Simulation summary

[DFT (PBEsol)] HfSiC2 in R3m, no. 160, +2.4% biaxial strain parallel to (0001) (remark: without LO-TO splitting): highest-frequency Γ mode without LO–TO splitting = 765 1/cm
[r2SCAN meta-GGA] SiRuGe in P4/nmm, no. 129 (remark: without LO-TO splitting): highest-frequency Γ mode without LO–TO splitting = 453 1/cm
[DFT (PBEsol)] 2H-gallium antimonide (remark: without LO-TO splitting): highest-frequency Γ mode without LO–TO splitting = 221 1/cm [experiment: GaSb (F-43m): highest zone-centre phonon = 226 cm⁻¹ (by Raman scattering, on a bulk sample)]
[DFT (PBEsol)] antifluorite disodium oxide, at a pressure of 5 GPa (remark: without LO-TO splitting): highest-frequency Γ mode without LO–TO splitting = 336 1/cm
[DFT (PBEsol)] Zn2AuGe in F-43m, no. 216 (remark: without LO-TO splitting): highest-frequency Γ mode without LO–TO splitting = 115 1/cm
[r2SCAN meta-GGA] L12 ScGa3 in Pm-3m, -0.75% biaxial strain in the (111) plane (remark: without LO-TO splitting): highest-frequency Γ mode without LO–TO splitting = 263 1/cm
[PET-OMat-S (machine-learned potential)] γ-titanium aluminide, at a pressure of 6 GPa (remark: without LO-TO splitting): highest-frequency Γ mode without LO–TO splitting = 328 1/cm
[PET-OMAD-S (machine-learned potential)] MgZnTe2 in R3m, no. 160 (remark: without LO-TO splitting): highest-frequency Γ mode without LO–TO splitting = 262 1/cm
[PET-OMAD-S (machine-learned potential)] Co2ZrSi2 in I4/mmm, no. 139, at a pressure of 10 GPa (remark: without LO-TO splitting): highest-frequency Γ mode without LO–TO splitting = 558 1/cm
[PET-OMAD-S (machine-learned potential)] defect chalcopyrite cadmium gallium telluride (remark: without LO-TO splitting): highest-frequency Γ mode without LO–TO splitting = 216 1/cm [experiment: highest zone-centre phonon = 234 cm⁻¹ (Raman scattering)]
[DFT (PBE)] hcp Mg in P63/mmc, +0.5% biaxial strain in the (0001) plane (remark: without LO-TO splitting): highest-frequency Γ mode without LO–TO splitting = 266 1/cm [experiment: unstrained Mg (hcp, P63/mmc): highest zone-centre phonon = 7.23 THz, or 241 cm⁻¹ (290 K, Γ3+ mode, from force-constant fit to measured phonon data)]
[DFT (PBEsol)] LiPtIn2 in Fm-3m, no. 225 (remark: without LO-TO splitting): highest-frequency Γ mode without LO–TO splitting = 306 1/cm
[DFT (PBEsol)] Li2PdGa in F-43m, no. 216 (remark: without LO-TO splitting): highest-frequency Γ mode without LO–TO splitting = 426 1/cm
[r2SCAN meta-GGA] NbSiC2 in P3m1, no. 156 (remark: without LO-TO splitting): highest-frequency Γ mode without LO–TO splitting = 723 1/cm
[DFT (PBEsol)] rock salt hafnium mononitride in Fm-3m, no. 225 (remark: without LO-TO splitting): highest-frequency Γ mode without LO–TO splitting = 504 1/cm
[PET-OMat-S (machine-learned potential)] SrCdGe in P-6m2, no. 187 (remark: without LO-TO splitting): highest-frequency Γ mode without LO–TO splitting = 183 1/cm
[PET-MAD-S 1.6 (machine-learned potential)] Pd2AuInSn in P3m1, no. 156 (remark: without LO-TO splitting): highest-frequency Γ mode without LO–TO splitting = 203 1/cm
[PET-OMat-S (machine-learned potential)] PtNiAl3 in P3m1, no. 156 (remark: without LO-TO splitting): highest-frequency Γ mode without LO–TO splitting = 370 1/cm
[DFT (PBEsol)] KSnAs in P6_3mc, no. 186 (remark: without LO-TO splitting): highest-frequency Γ mode without LO–TO splitting = 216 1/cm
[MACE-MPA-0 (machine-learned potential)] Hf2CB in R-3m, no. 166 (remark: without LO-TO splitting): highest-frequency Γ mode without LO–TO splitting = 539 1/cm
[PET-MAD-S 1.6 (machine-learned potential)] α-titanium, at a pressure of 3 GPa (remark: without LO-TO splitting): highest-frequency Γ mode without LO–TO splitting = 209 1/cm
[DFT (PBEsol)] NaI in Fm-3m, at 0.5 GPa (remark: without LO-TO splitting): highest-frequency Γ mode without LO–TO splitting = 131 1/cm [experiment: NaI (Fm-3m): highest zone-centre phonon = 115 cm⁻¹ (film, far-infrared transmission)]
[PET-OMAD-S (machine-learned potential)] Al2PSb in P-4m2 (remark: without LO-TO splitting): highest-frequency Γ mode without LO–TO splitting = 385 1/cm
[DFT (PBEsol)] MoSiAs in P4/nmm (remark: without LO-TO splitting): highest-frequency Γ mode without LO–TO splitting = 454 1/cm
[DFT (PBEsol)] matlockite-type CaFCl (remark: without LO-TO splitting): highest-frequency Γ mode without LO–TO splitting = 339 1/cm
[DFT-LDA] rock salt potassium chloride in Fm-3m, no. 225 (remark: without LO-TO splitting): highest-frequency Γ mode without LO–TO splitting = 162 1/cm [experiment: highest zone-centre phonon = 145.4 cm⁻¹]
[r2SCAN meta-GGA] HfTi2CN2 in P-3m1, no. 164 (remark: without LO-TO splitting): highest-frequency Γ mode without LO–TO splitting = 619 1/cm
[DFT (PBEsol)] epsilon-TiH2 in I4/mmm (remark: without LO-TO splitting): highest-frequency Γ mode without LO–TO splitting = 1374 1/cm
[r2SCAN meta-GGA] HfTa3Al2C2 in P3m1 (remark: without LO-TO splitting): highest-frequency Γ mode without LO–TO splitting = 654 1/cm
[r2SCAN meta-GGA] AlB2-type magnesium diboride (remark: doubtful; without LO-TO splitting): highest-frequency Γ mode without LO–TO splitting = 709 1/cm
[r2SCAN meta-GGA] TaCo2Al in P4/mmm, no. 123 (remark: without LO-TO splitting): highest-frequency Γ mode without LO–TO splitting = 358 1/cm
[DFT (PBEsol)] Hg2SeTe in P-4m2 (remark: without LO-TO splitting): highest-frequency Γ mode without LO–TO splitting = 149 1/cm